Calculations on MgCa$_{2}$As$_{2}$ in Cmc2$_{1}$ with r²SCAN+rVV10 yield an average volume per atom of 25.0 Å^3/atom.
With r²SCAN+rVV10, we obtain for uranium(IV) phosphite (U(HPO3)2) in P-3m1, No. 164 an average volume per atom of 13.5 Å^3/atom.
Calculations on ZnNiSnO4 in Imma with r²SCAN+U yield an average volume per atom of 11.4 Å^3/atom.
Calculations on BaSnSi2O6 in Cmcm with r2SCAN yield an average volume per atom of 15.1 Å^3/atom.
With r2SCAN, we obtain for CsNa2Cl3·2H2O in C2/c an average volume per atom of 17.4 Å^3/atom. As measured, it has a volume of 17.72 Å³/atom (diffraction).
Calculations on BaCe(CO3)2F in R-3m with r²SCAN+U yield an average volume per atom of 12.9 Å^3/atom. Experimentally, it has a volume of 12.98 Å³/atom (diffraction).
With r²SCAN+U, we obtain for IrCoSr$_{2}$O$_{6}$ in P$\bar{1}$ an average volume per atom of 12.3 Å^3/atom.
With r²SCAN+U, we obtain for MnMgP$_{2}$O$_{7}$ in C2 an average volume per atom of 11.0 Å^3/atom.
Calculations on Ni$_{2}$MgH$_{3}$ in Cmce with r2SCAN yield an average volume per atom of 7.6 Å^3/atom.
With r2SCAN, we obtain for Co$_{3}$Rb$_{2}$S$_{4}$ in Ibam an average volume per atom of 22.8 Å^3/atom.
Calculations on U$_{3}$CaK$_{4}$O$_{12}$ in Im$\bar{3}$m with r2SCAN yield an average volume per atom of 15.9 Å^3/atom. Measurements on it find a volume of 15.76 Å³/atom (diffraction).
With r2SCAN, we obtain for Ba2PdO2F2 in I4/mmm an average volume per atom of 17.3 Å^3/atom. Measurements on Ba2PdO2F2 (I4/mmm) find a volume of 17.19 Å³/atom (diffraction).
With r2SCAN, we obtain for PdAl in P213 an average volume per atom of 14.4 Å^3/atom.
With r2SCAN, we obtain for La3Nb2N6 in I4/mmm an average volume per atom of 15.2 Å^3/atom. In the lab, it shows a volume of 15.17 Å³/atom (155 K, diffraction).
Calculations on Ti$_{2}$HfN$_{4}$ in Cmcm with r2SCAN yield an average volume per atom of 10.3 Å^3/atom.
With r²SCAN+U, we obtain for MnCoNiF$_{6}$ in P4$_{2}$nm an average volume per atom of 12.0 Å^3/atom.